Calculated properties

With PBE, we obtain for orthorhombic CoSnO2 (Pmmm, No. 47) a volume per atom of 12.8 Å3/atom.

Calculations on CuO (P42/mmc) (+0.8% biaxial strain in the (001) plane) with r2SCAN yield a volume per atom of 10.9 Å3/atom. Experiment gives unstrained CuO (C2/c) a volume of 10.13 Å³/atom (diffraction).

Calculations on rhombohedral Hf8O13 (R-3, No. 148) (+1.6% biaxial strain in the (10-10) plane) with PBE yield a volume per atom of 14.4 Å3/atom.

With PBE, we obtain for MnCoNiGe (F-43m) a volume per atom of 12.1 Å3/atom.

With PBE+SOC, we obtain for cubic YInCs2Br6 (Fm-3m, No. 225) a volume per atom of 43.0 Å3/atom.

With PBEsol, we obtain for face-centered cubic tantalum a volume per atom of 18.2 Å3/atom. Experiment gives Ta (P-421m) a volume of 18.44 Å³/atom (295 K, diffraction).

Calculations on indium phosphide (InP) (-3% biaxial strain in the (001) plane) with PBEsol yield a volume per atom of 24.6 Å3/atom. When unstrained InP (F-43m) is measured, the volume is 25.03 Å³/atom (diffraction).

With PET-OMAD-S (machine-learned potential), we obtain for monoclinic Cd3SeTe2 (C2, No. 5) a volume per atom of 28.5 Å3/atom.